Computed values

Task: estimate the HSE06+D3(BJ) result for hexagonal Sb2Si3S9 in #176 ((0001)-plane biaxial strain: +1%).
Answer: calculated energy band gap 2.86 eV

Q: What does GGA-PBEsol give for orthorhombic Pd5Cu in #65 ((001)-plane biaxial strain: -0.75%)?
A: The density of states N(E) averaged over approximately EF ± 0.2 eV is 1.380 states/eV per atom, the strain-induced change in total energy is 1.082 meV per atom and the average of the two in-plane principal stresses (tension taken as positive) is -1.380 GPa.

Task: estimate the MACE-MPA-0 (machine-learned potential) result for monoclinic ScLaRu2O6 in #12.
Answer: E_f -1.91 eV atom⁻¹

Q: What does MACE-MPA-0 (machine-learned potential) give for rhombohedral FeCo3Pt3 in #160?
A: The cell volume per atom is 13.5 Å³/atom.

Task: estimate the r²SCAN result for cubic Cs2LiBiCl6 in #225 (in the unit cell of Cs2LiInCl6).
Answer: Poisson's ratio (Voigt–Reuss–Hill average) 0.290, polycrystalline longitudinal sound velocity 3.732 km/s, speed of sound (shear waves, polycrystal) 2.030 km/s and Debye temperature from elastic constants 223.2 K

Q: What does PBEsol+U give for H8Ni3P2O12 in P21/c?
A: The total magnetic moment per atom is 0.24 μB/atom.

Q: What does OFR2 give for BaAgF6 in C2/m?
A: The density of states N(E) averaged over approximately EF ± 0.2 eV is 0.478 states/eV per atom.

Task: estimate the rev-vdW-DF2 result for monoclinic AsSe in #14 (at 2 gigapascals).
Answer: hole eff. mass (directional harmonic avg.) 0.598 mₑ

Task: estimate the RPA@PBEsol result for tetragonal Mn2NiGe in #123 (remark: doubtful: it includes the strain energy of another functional's geometry).
Answer: E_f -0.16 eV atom⁻¹

Q: What does HSE give for orthorhombic FeCo4Pt6Cu in #25 (remark: doubtful: the cell isn't fully relaxed)?
A: The E_f is -0.48 eV atom⁻¹.

Task: estimate the rVV10 result for triclinic C8H16N2O8S2 in #2 (remark: doubtful: the cell isn't fully relaxed).
Answer: hole eff. mass (directional harmonic avg.) 8.549 mₑ

Q: What does HSE give for GaAlB2As4 in Imm2?
A: The cell volume per atom is 18.2 Å³/atom.

Task: estimate the HSE result for rhombohedral Cd2InSbO6 in #146 (uniaxial [0001] strain of +2.25%).
Answer: average transverse strain -0.548 %

Task: estimate the DFT-LDA result for tetragonal Sr2AlNbO6 in #123 (remark: doubtful).
Answer: conduction-band effective mass 0.39 mₑ

Task: estimate the GLLB-SC result for monoclinic ordered Bi2S0.5Te2.5 in #8 (+1.5% shear, axes [010] and [001]).
Answer: calculated minimum direct band gap 0.990 eV

Task: estimate the B1WC result for Zn2Pb2SSe2Te in Amm2.
Answer: calculated energy band gap 1.21 eV

Task: estimate the r²SCAN result for trigonal Mg3Cd3Se2Te4 in #156 (remark: without LO-TO splitting).
Answer: highest phonon wavenumber at q = 0 (without LO–TO splitting) 305 cm⁻¹

Q: What does HSE give for Ba2C2Br in C2/c?
A: The calculated energy band gap is 0.00 eV.

Q: What does HSE give for hexagonal GaPO4 in #180?
A: The calculated energy band gap is 6.50 eV.
Experimentally, GaPO4 (P3121) has a band gap of 7.1 eV.

Task: estimate the GGA-PBEsol result for trigonal Al2B2P3N in #156.
Answer: lowest q = 0 optical phonon frequency ν_opt (minus sign if imaginary) 89.90 cm⁻¹

Q: What does HSE06+D3(BJ) give for triclinic C26H10N4Se4 in #2 (in the unit cell of C26H10N4S4)?
A: The calculated minimum direct band gap is 0.777 eV.

Q: What does r²SCAN give for cubic NbIrCu4 in #216?
A: The K0 is 224 GPa.

Q: What does DFT-LDA give for monoclinic MnFe3PtNi in #6?
A: The density of states N(E) averaged over approximately EF ± 0.2 eV is 1.392 states/eV per atom, the spin polarization ratio near the Fermi energy is 15.97 % and the maximum local spin moment is 2.339 Bohr magnetons.

Task: estimate the WC result for KNiGaF6 in P312 (spins up-up-down).
Answer: maximum local spin moment 1.634 Bohr magnetons and relative energy E_rel (ferromagnetic start = 0) -0.564 meV per Ni atom

Task: estimate the r²SCAN result for monoclinic ordered Pb2SnS1.5Se1.5 in #8 (under biaxial strain of -1.5% in the (100) plane, other dimensions fixed).
Answer: calculated minimum direct band gap 0.422 eV

Q: What does PET-OMat-S (machine-learned potential) give for tetragonal BaF2 in #129 (uniaxial [110] strain of -1%)?
A: The cell volume per atom is 19.0 Å³/atom.
Experiment gives unstrained BaF2 (Fm-3m) a volume of 19.86 Å³/atom (diffraction).

Q: What does r²SCAN give for brannerite-type ZnV2O6 ((010)-plane biaxial strain: -1.5%)?
A: The hole eff. mass (directional harmonic avg.) is 1.215 mₑ, the strain-induced change in total energy is 2.445 meV per atom and the average of the two in-plane principal stresses (tension taken as positive) is -2.092 GPa.

Task: estimate the SevenNet-0 (machine-learned potential) result for cubic Pb6SnO8 in #225 (remark: without LO-TO splitting).
Answer: highest phonon wavenumber at q = 0 (without LO–TO splitting) 474 cm⁻¹

Q: What does r²SCAN give for W2CrMn in Fm-3m?
A: The density of states N(E) averaged over approximately EF ± 0.2 eV is 0.702 states/eV per atom, the ⟨vF⟩ is 3.573 10⁵ m/s, the polycrystalline shear modulus in the Voigt-Reuss-Hill approximation is 132.7 GPa, the VRH Young's modulus is 347.6 GPa, the elastic tensor component C11 is 494.9 GPa and the elastic tensor component C12 is 209.7 GPa.

Q: What does GGA-PBEsol give for tetragonal K2NaGeOF5 in #107?
A: The hole eff. mass (directional harmonic avg.) is 2.473 mₑ.

Task: estimate the HSE result for Cr4SnS8 in F-43m (spins parallel).
Answer: calculated energy band gap 0.00 eV

Task: estimate the HSE result for Co4Ga3Al in R-3m (at 1.5 GPa).
Answer: cell volume per atom 11.3 Å³/atom